First-principles data

sodium lanthanum titanate (space group P4/mmm), in the NaLaZr2O6 lattice / r²SCAN / calculated minimum vertical band gap: 2.248 eV
cubic PbTiO3 (space group Pm-3m), at 10 GPa / HSE06 / calculated minimum vertical band gap: 2.617 eV
ordered Ga0.75Al0.25N (space group C2/m), in the Sc3AlN4 lattice / LDA / calculated minimum vertical band gap: 0.495 eV [experiment: Ga0.75Al0.25N (alloy, P63mc): band gap = 3.95 eV (film, 106 nm, 300 K, spectroscopic ellipsometry)]
Ba3Ti2SnO9 (space group Cmm2), uniaxially strained by +2.4% along [010], zero transverse strain / r²SCAN / calculated minimum vertical band gap: 2.848 eV
alpha-PbO2-type germanium dioxide (space group Pbcn) / GW (G0W0 from PBE) / calculated minimum vertical band gap: 3.196 eV [experiment: GeO2 (rutile, P42/mnm): band gap = 4.6 eV]
LiF (space group Fm-3m) / GW (G0W0 from PBE) / calculated minimum vertical band gap: 13.58 eV [experiment: band gap = 13.7 eV (single crystal, direct)]
InGa5P3As3 (space group Cm), -2.25% (001) biaxial strain, out-of-plane dimension fixed / GGA-PBEsol / calculated minimum vertical band gap: 0.743 eV
ordered CdS0.5Se0.5 (space group R3m) / PBE0@PBE / calculated minimum vertical band gap: 2.301 eV